{"compound": "NaCl-type LiBr(001)", "system": "16.2 Å film", "method": "DFT-PBEsol", "electron affinity [eV]": 1.65}
{"compound": "LiGe2N3(110)", "space_group": "#36", "system": "4.8 Å film", "method": "r2SCAN+SOC", "remark": "doubtful: it includes the strain energy of another functional's geometry", "surface energy [J/m2]": 1.52}
{"compound": "pyrargyrite Ag3SbS3", "space_group": "#161", "system": "bismuth at the antimony position, 1 in 4", "experiment": "undoped Ag3SbS3 (R3c): band gap = 1.77 eV (single crystal, thermal gap from intrinsic conductivity, conductivity vs temperature)", "method": "PBE0@PBE", "calculated widest gap near the Fermi level [eV]": 1.891, "calculated gap between filled and empty levels [eV]": 1.891}
{"compound": "Al2InGa3As2N4", "space_group": "#1", "method": "AM05", "remark": "doubtful", "hole mass (harmonic mean over directions) [m_e]": 0.288}
{"compound": "orthorhombic As", "system": "freestanding sheet, 5 layers", "experiment": "As (R-3m): work function = 3.75 eV (photoelectric)", "method": "DFT (LDA)", "work function [eV]": 4.52}
{"compound": "LiNb2O5(010)", "space_group": "#59", "system": "18.2 Å film", "method": "DFT (r2SCAN)", "surface energy [J/m2]": 0.91}
{"compound": "hexagonal TaB2", "method": "DFT-PBEsol", "density of states within about 0.4 eV of the Fermi level [states/eV per atom]": 0.307}
{"compound": "InGaN2", "space_group": "Pm", "method": "DFT (LDA)", "formation energy [eV/atom]": -0.58}
{"compound": "PtCu2(100)", "space_group": "#12", "system": "4.0 Å film", "method": "DFT-PBEsol", "work function [eV]": 4.97}
{"compound": "IrNi2CuPtAl5", "space_group": "Cm", "method": "DFT-PBE", "formation energy [eV/atom]": -0.62}
{"compound": "LaB2O4Cl", "space_group": "#2", "experiment": "a = 4.235, b = 6.622, c = 8.193 Å (diffraction, on the paper's own axes)", "method": "DFT-PBEsol", "lattice constant a [Å]": 4.230, "lattice constant b [Å]": 6.583, "lattice constant c [Å]": 8.078}
{"compound": "WMoS4", "space_group": "#164", "system": "bromine at the sulfur position (site 3 of 4), 1 in 32", "experiment": "undoped WMoS4 (alloy, P63/mmc): band gap = 1.4 eV (photoluminescence at ambient conditions)", "method": "PBE+D3(BJ)", "calculated widest gap near the Fermi level [eV]": 0.491, "calculated gap between filled and empty levels [eV]": 0.000}
{"compound": "orthorhombic LaScO3(001)", "space_group": "#62", "system": "11.3 Å film", "method": "DFT-PBEsol", "mean distance to the nearest neighbour [Å]": 2.117, "distance between the film's outermost nuclei [Å]": 10.12, "shortest distance between two atoms [Å]": 1.970}
{"compound": "bcc Cr(111)", "system": "4.1 Å film", "experiment": "Cr (Im-3m): mean surface energy = 2.3 J/m² (at the melting point)", "method": "ADP (force field)", "surface energy [J/m2]": 2.73}
{"compound": "Zr2InC MAX phase", "space_group": "P63/mmc", "method": "DFT-PBE", "density of states within about 0.4 eV of the Fermi level [states/eV per atom]": 0.323}
{"compound": "CuInSnO4", "space_group": "#74", "method": "SevenNet-0 (machine-learned potential)", "formation energy [eV/atom]": -1.21}
{"compound": "KCl(110)", "system": "6.6 Å film", "experiment": "KCl (Fm-3m): electron affinity = 0.6 eV (published photoelectric threshold minus luminescence-excitation gap)", "method": "DFT-PBEsol", "electron affinity [eV]": 1.45}
{"compound": "L21 LuAu2In", "method": "DFT-PBEsol", "density of states within about 0.4 eV of the Fermi level [states/eV per atom]": 0.365}
{"compound": "HfSSe", "space_group": "C2/m", "system": "sheet, 3 layers", "method": "HSE06@PBE", "ionization energy [eV]": 6.14}
{"compound": "Si(001)", "system": "6.8 Å film, hydrogen-capped", "method": "hybrid DFT (HSE06)", "electron affinity [eV]": 3.34}
{"compound": "Cd2Hg2ZnS5", "space_group": "#44", "method": "PET-OMat-S (machine-learned potential)", "formation energy [eV/atom]": -0.46}
{"compound": "beta-Y2Si2O7", "space_group": "#12", "system": "neutral vacancy on the silicon sublattice, 33-atom cell", "method": "DFT-PBE", "mean outward shift of the defect site's first shell of neighbours [Å]": 0.196, "largest shift of a host atom [Å]": 0.587}
{"compound": "bcc Fe", "space_group": "Im-3m", "system": "(111) surface, 4.8 Å film", "experiment": "work function = 4.81 eV ((111) face)", "method": "optB88-vdW", "work function [eV]": 3.80}
{"compound": "MnFeNi2(110)", "space_group": "#47", "system": "6.0 Å film", "method": "DFT-PBEsol", "remark": "not the ground state", "mean distance to the nearest neighbour [Å]": 2.427, "distance between the film's outermost nuclei [Å]": 4.455, "shortest distance between two atoms [Å]": 2.408}
{"compound": "α-quartz SiO2(0001)", "system": "12.7 Å film", "experiment": "SiO2 (amorphous): ionisation energy = 9.4 eV", "method": "DFT-PBE", "ionization energy [eV]": 8.36}
{"compound": "WSTe", "system": "freestanding sheet", "method": "DFT-PBEsol", "remark": "doubtful", "ionization energy [eV]": 5.73}
{"compound": "HfZrO4", "space_group": "P21/m", "system": "neutral Zr vacancy, 24-atom cell, from the pure elements", "method": "RPBE", "remark": "doubtful: it includes the strain energy of another functional's geometry", "formation energy [eV]": 15.51}
{"compound": "B2NP", "space_group": "P3m1", "method": "PET-OMAD-S (machine-learned potential)", "remark": "without LO-TO splitting", "highest zone-center phonon frequency [cm-1]": 964}
{"compound": "PdSe2", "space_group": "Pa-3", "system": "(110) surface, 9.0 Å film", "method": "MACE-MPA-0 (machine-learned potential)", "surface energy [J/m2]": 0.48}
{"compound": "Si2CGe", "space_group": "R3m", "system": "B substituting for C (site 2 of 2), 1 in 8", "method": "DFT-PBEsol", "density of states within about 0.4 eV of the Fermi level [states/eV per atom]": 0.179}
{"compound": "YSc5N6", "space_group": "C2/m", "method": "PET-MAD-S 1.6 (machine-learned potential)", "shear modulus (Hill average) [GPa]": 154.7, "Young's modulus (Hill average) [GPa]": 362.1, "Poisson's ratio (Hill average)": 0.170, "longitudinal speed of sound in a polycrystal [km/s]": 9.148, "transverse speed of sound in a polycrystal [km/s]": 5.768, "elastic Debye temperature [K]": 829.3}
{"compound": "BN", "space_group": "#216", "experiment": "volume = 5.91 Å³/atom (diffraction)", "method": "r2SCAN+D3(BJ)", "volume [Å³/atom]": 5.9}